Simulation summary

DFT-HSE06 predicts that AgPbBr3 in Pm has a theoretical maximum bandgap in the neighbourhood of the Fermi energy of 3.400 eV and a theoretical energy gap between occupied and unoccupied states of 3.400 eV. DFT-r2SCAN predicts that tellurium on the copper site (Te_Cu) in triclinic CuWO4 (1 in 4) (remark: not the ground state) has a theoretical maximum bandgap in the neighbourhood of the Fermi energy of 0.715 eV and a theoretical energy gap between occupied and unoccupied states of 0.000 eV. Experimentally, undoped CuWO4 (triclinic, wolframite-related, P-1) has a band gap of 2.3 eV (300 K, optical absorption). DFT-PBEsol predicts that Cs16SeCl11Br4 in C2/m has a theoretical maximum bandgap in the neighbourhood of the Fermi energy of 3.175 eV and a theoretical energy gap between occupied and unoccupied states of 0.194 eV. DFT-HSE06 predicts that GaAl6As7 in R3 has a theoretical maximum bandgap in the neighbourhood of the Fermi energy of 2.094 eV and a theoretical energy gap between occupied and unoccupied states of 2.094 eV. LAK gives lithium on the zinc site (Li_Zn) (site 1 of 3) in Cd3Zn3S5Se in P1 (1 in 6) a theoretical maximum bandgap in the neighbourhood of the Fermi energy of 2.207 eV and a theoretical energy gap between occupied and unoccupied states of 0.000 eV. DFT-HSE06 predicts that I substituting for S (site 3 of 3) in TiSn3S7Se in R3m (1 in 14) has a theoretical maximum bandgap in the neighbourhood of the Fermi energy of 0.942 eV and a theoretical energy gap between occupied and unoccupied states of 0.000 eV. DFT-HSE06 gives copper on the silicon site (Cu_Si) in C-type Lu2Si2O7 (1 in 6) a theoretical maximum bandgap in the neighbourhood of the Fermi energy of 4.007 eV, a theoretical energy gap between occupied and unoccupied states of 1.984 eV, a cell spin magnetic moment of 3 μB and a highest spin moment of any atom of 1.176 μB. In experiments on undoped Lu2Si2O7 (C2/m), the optical gap is 7.15 eV (10 K, exciton peak in synchrotron VUV luminescence excitation). rVV10 predicts that tellurium on the silicon site (Te_Si) in orthorhombic SiS2 (1 in 16) has a theoretical maximum bandgap in the neighbourhood of the Fermi energy of 1.925 eV and a theoretical energy gap between occupied and unoccupied states of 1.925 eV. DFT (LDA) predicts that mercury on the cadmium site (Hg_Cd) (next to 3 S and 1 Se) in Mg3Cd3S2Se4 in P3m1 (1 in 12) has a theoretical maximum bandgap in the neighbourhood of the Fermi energy of 0.805 eV and a theoretical energy gap between occupied and unoccupied states of 0.805 eV. DFT-HSE06 gives a neutral zinc vacancy (V_Zn) in Zn2BiSbO6 in R-3 (40-atom cell) a theoretical maximum bandgap in the neighbourhood of the Fermi energy of 3.184 eV and a theoretical energy gap between occupied and unoccupied states of 0.000 eV. GAM gives nitrogen on the oxygen site (N_O) (4-fold site) in clinopyroxene NaMnGe2O6 (8.33% N) (remark: doubtful) a theoretical maximum bandgap in the neighbourhood of the Fermi energy of 0.509 eV. DFT (LDA) gives ScGaO3 in P6_3/mmc a theoretical maximum bandgap in the neighbourhood of the Fermi energy of 2.111 eV and a theoretical energy gap between occupied and unoccupied states of 2.111 eV. DFT-HSE06 gives tin on the gallium site (Sn_Ga) (site 1 of 2) in SrGa4O7 in C2/c (1 in 8) a theoretical maximum bandgap in the neighbourhood of the Fermi energy of 3.679 eV and a theoretical energy gap between occupied and unoccupied states of 0.000 eV. mTASK predicts that selenium on the arsenic site (Se_As) (next to 3 Al and 1 Ga) in GaAl5As3Sb3 in P3m1 (1 in 12) has a theoretical maximum bandgap in the neighbourhood of the Fermi energy of 0.581 eV and a theoretical energy gap between occupied and unoccupied states of 0.000 eV. DFT-PBEsol gives lead on the copper site (Pb_Cu) in NaCuMnSe2 in Cm (1 in 6) (remark: doubtful: it relaxed to a cell whose proportions differ from the given one's by over 8%) a theoretical maximum bandgap in the neighbourhood of the Fermi energy of 0.476 eV and a theoretical energy gap between occupied and unoccupied states of 0.476 eV. DFT (LDA) predicts that tellurium on the bromine site (Te_Br) (next to 2 Ca and 1 Mn) in a sheet of Ca2MnBr6 (1 in 18) has a theoretical maximum bandgap in the neighbourhood of the Fermi energy of 1.130 eV and a theoretical energy gap between occupied and unoccupied states of 0.329 eV.